Calculations on Ge at the Al position (Ge_Al) in AlCaLaO₄ (I4mm, #107) (1 in 5) with DFT-HSE06 yield a calculated widest gap near the Fermi level of 4.063 eV and a calculated gap between filled and empty levels of 0.000 eV.

With DFT-HSE06, we obtain for Br₆Mg₂V (P-31m, #162) a calculated widest gap near the Fermi level of 3.777 eV, a calculated gap between filled and empty levels of 3.777 eV and a largest spin moment on one atom of 2.680 μB.

Calculations on a neutral In vacancy (V_In) (4-fold site) in barium indium oxide (Ima2, #46) (36-atom cell) with DFT-HSE06 yield a calculated widest gap near the Fermi level of 1.361 eV, a calculated gap between filled and empty levels of 0.073 eV, a net spin moment of the cell of 3 μB and a largest spin moment on one atom of 0.770 μB. As measured, Ba2In2O5 (Ima2) has an optical gap of 2.94 eV (at an unstated temperature, by diffuse reflectance spectroscopy, on a polycrystal).

With DFT-PBEsol, we obtain for Sb at the Te position (Sb_Te) (site 1 of 2) in Cd₂Mg₂SeTe₃ (C2, #5) (8.33% Sb) a calculated widest gap near the Fermi level of 1.010 eV and a calculated gap between filled and empty levels of 0.000 eV.

Calculations on Al at the Si position (Al_Si) in zincblende Si₀.₅Ge₀.₅ (1 in 16) with DFT-PBE yield a calculated widest gap near the Fermi level of 0.554 eV and a calculated gap between filled and empty levels of 0.000 eV. When Si0.5Ge0.5 (alloy, amorphous) is measured, the optical gap is 1.45 eV (film, hydrogenated a-Si,Ge:H, about 50 at.% Ge, glow discharge, Tauc plot).

Calculations on Li2O (Fm-3m) with HSE06@PBE yield a calculated widest gap near the Fermi level of 6.608 eV and a calculated gap between filled and empty levels of 6.608 eV. In experiments on it, the band gap is 8.0 eV.

With DFT-HSE06, we obtain for ordered Mg₀.₇₅Zn₀.₂₅O (Pm-3m, #221) a calculated widest gap near the Fermi level of 4.132 eV and a calculated gap between filled and empty levels of 4.132 eV.

With PBE+D3, we obtain for AsBeK₄P (R3m, #160) a calculated widest gap near the Fermi level of 1.017 eV and a calculated gap between filled and empty levels of 1.017 eV.

With r2SCAN+D3(BJ)+SOC, we obtain for indium gallium zinc oxide (R3m, #160) a calculated widest gap near the Fermi level of 1.561 eV and a calculated gap between filled and empty levels of 1.561 eV. When InGaZnO4 (R-3m) is measured, the band gap is 3.27 eV (powder, optical gap).

Calculations on wurtzite zinc monoselenide (under +2% of biaxial strain in the (0001) plane) with DFT-HSE06 yield a calculated widest gap near the Fermi level of 2.418 eV and a calculated gap between filled and empty levels of 2.418 eV. In the lab, unstrained ZnSe (wurtzite, P63mc) shows a band gap of 2.8 eV (300 K, direct).

With DFT-HSE06, we obtain for an atomically thin sheet of indium(II) sulfide a calculated widest gap near the Fermi level of 2.935 eV and a calculated gap between filled and empty levels of 2.935 eV.

Calculations on neutral Bi on the Y site (Bi_Y) in half-Heusler BiNiY (F-43m, #216) (24-atom cell) with DFT-HSE06 yield a calculated widest gap near the Fermi level of 0.355 eV and a calculated gap between filled and empty levels of 0.355 eV.

Calculations on Sb at the Ge position (Sb_Ge) (site 3 of 3) in ordered Ge₀.₂₅Si₀.₇₅ (P3m1, #156) (1 in 9) with GFN1-xTB (tight binding) yield a calculated widest gap near the Fermi level of 0.238 eV and a calculated gap between filled and empty levels of 0.000 eV.

With DFT-HSE06, we obtain for a neutral Al vacancy in Ga3AlP3As (P3m1) (32-atom cell) (remark: doubtful: the moment doesn't fit the electron count, so bands are partly filled on this k-mesh) a calculated widest gap near the Fermi level of 1.494 eV, a calculated gap between filled and empty levels of 0.000 eV, a net spin moment of the cell of 0.511 μB and a largest spin moment on one atom of 0.052 μB.

With revPBE, we obtain for AlVC2 (P63mc) a calculated widest gap near the Fermi level of 0.594 eV and a calculated gap between filled and empty levels of 0.594 eV.

With DFT-PBEsol, we obtain for ordered inverse spinel dizinc titanate a calculated widest gap near the Fermi level of 2.344 eV and a calculated gap between filled and empty levels of 2.344 eV. As measured, Zn2TiO4 (cubic inverse spinel, Fd-3m) has an optical gap of 3.44 eV (direct Tauc plot, phase assigned within multiphase powder, diffuse reflectance Tauc plot).